PBE+D3(BJ) run on BaHgF2Cl2 [R-3m, no. 166] finished: volume = 25.7 Å³ per atom
rev-vdW-DF2 run on ordered NbW0.5Mo0.5S4 [P-6m2, no. 187], -0.5% uniaxial strain along [11-20] (remark: doubtful) finished: density of states within about 0.4 eV of the Fermi level = 0.360 states/eV per atom
LAK run on Mo2C [Pbcn] (remark: doubtful: it includes the strain energy of another functional's geometry) finished: formation energy = -0.10 eV per atom; vs observed: formation enthalpy -52.3 kJ/mol, or -0.181 eV/atom (orthorhombic, 298 K)
PET-OMat-S (machine-learned potential) run on cadmium dichloride [P4_2/mnm, no. 136] finished: volume = 26.6 Å³ per atom; vs observed: CdCl2 (R-3m): volume 24.94 Å³/atom (diffraction)
DFT (PBEsol) run on ZrW3Si4 [Pmm2, no. 25] finished: density of states within about 0.2 eV of the Fermi level = 0.430 states/eV per atom
DFT (PBE) run on layered hexagonal aluminium nitride (remark: doubtful) finished: lowest optical phonon at the zone centre (negative if imaginary) = 232.7 cm⁻¹
revPBE run on A15 V3Co (remark: doubtful: it includes the strain energy of another functional's geometry) finished: formation energy = -0.16 eV per atom
DFT-LDA run on Ge2Y2Te5 [P-3m1, no. 164] finished: computed smallest direct gap = 0.897 eV
DFT (PBE) run on BaSrHfSnO6 [Pmmm, no. 47] finished: density = 7.163 g/cm³, mean distance to the nearest neighbour = 2.245 Å, lattice constant a = 4.168 Å, lattice constant b = 5.855 Å, lattice constant c = 5.872 Å, mean distance from the Sn site to its 5 nearest neighbours = 2.077 Å
DFT (PBE) run on Mg2SO4 [P2/c, no. 13] finished: formation energy = -1.50 eV per atom
DFT (PBE) run on TaMoSe4, ultrathin sheet finished: density of states within about 0.2 eV of the Fermi level = 0.575 states/eV per atom
DFT (PBEsol) run on ordered Sc0.8In0.2N [I4/mmm, no. 139], +1% uniaxial strain along [110] finished: lattice constant a = 3.198 Å, lattice constant c = 22.60 Å, density = 5.241 g/cm³, mean distance to the nearest neighbour = 2.218 Å, shortest distance from Sc to its first shell of neighbours = 2.192 Å, longest distance from Sc to its first shell of neighbours = 2.304 Å